Calculated properties

| Compound | Symmetry | Functional | Result | observed |
|---|---|---|---|---|
| SrPdO<sub>3</sub> (strontium palladium oxide) | No. 20 | HSE06 | computed smallest direct band-gap energy E<sub>g</sub>,dir 2.57 eV; computed band gap including spin-orbit coupling 2.47 eV | - |
| K<sub>4</sub>Ni<sub>3</sub>F<sub>10</sub> (potassium nickel fluoride) | No. 139 | HSE06 | computed smallest direct band-gap energy E<sub>g</sub>,dir 6.25 eV | - |
| CuSO<sub>4</sub> | No. 11 | HSE06 | computed smallest direct band-gap energy E<sub>g</sub>,dir 3.96 eV | - |
| Ca<sub>2</sub>(OH)<sub>2</sub>BrCl | No. 156 | HSE06 | computed smallest direct band-gap energy E<sub>g</sub>,dir 5.80 eV; computed band gap including spin-orbit coupling 5.62 eV; computed min. direct gap (incl. SOC) 5.62 eV | - |
| Rb<sub>3</sub>La<sub>3</sub>PaS<sub>8</sub> (rubidium lanthanum protactinium sulfide) | No. 166 | r²SCAN+rVV10 | computed smallest direct band-gap energy E<sub>g</sub>,dir 0.57 eV; computed band gap including spin-orbit coupling 0.44 eV | - |
| K<sub>2</sub>SrV<sub>3</sub>F<sub>12</sub> (potassium strontium vanadium fluoride) | No. 12 | HSE06 | computed smallest direct band-gap energy E<sub>g</sub>,dir 0.93 eV | - |
| demicheleite-(I) (BiSI) | Pnma | HSE06 | computed smallest direct band-gap energy E<sub>g</sub>,dir 2.50 eV; computed band gap including spin-orbit coupling 1.67 eV; computed min. direct gap (incl. SOC) 1.69 eV | smallest direct gap 1.63 eV (room-temperature photoluminescence peak), optical gap 1.58 eV (light polarised E perpendicular to c) |
| C4H26B14N4O26 | P-1 | HSE06 | computed smallest direct band-gap energy E<sub>g</sub>,dir 7.65 eV; computed band gap including spin-orbit coupling 7.62 eV | - |
| SrRu<sub>2</sub>O<sub>6</sub> (strontium ruthenium oxide) | No. 193 | GW (G₀W₀@r²SCAN) | computed smallest direct band-gap energy E<sub>g</sub>,dir 1.67 eV; quasiparticle residue at the top of the valence band 0.69; quasiparticle residue at the bottom of the conduction band 0.68 | SrRu2O6 (P-31m): band gap 0.4 eV (single crystal, 10 K, Ru L3 RIXS) |
| Al2Po3 | Imm2 | HSE06 | computed smallest direct band-gap energy E<sub>g</sub>,dir 0.73 eV; computed band gap including spin-orbit coupling 0.27 eV; computed min. direct gap (incl. SOC) 0.27 eV | - |
| CsF<sub>4</sub> (cesium fluoride) | No. 14 | HSE06 | computed smallest direct band-gap energy E<sub>g</sub>,dir 4.12 eV; computed band gap including spin-orbit coupling 4.12 eV | - |
| Li<sub>7</sub>Ni<sub>5</sub>O<sub>12</sub> (lithium nickel oxide) | No. 5 | HSE06 | computed smallest direct band-gap energy E<sub>g</sub>,dir 1.96 eV | - |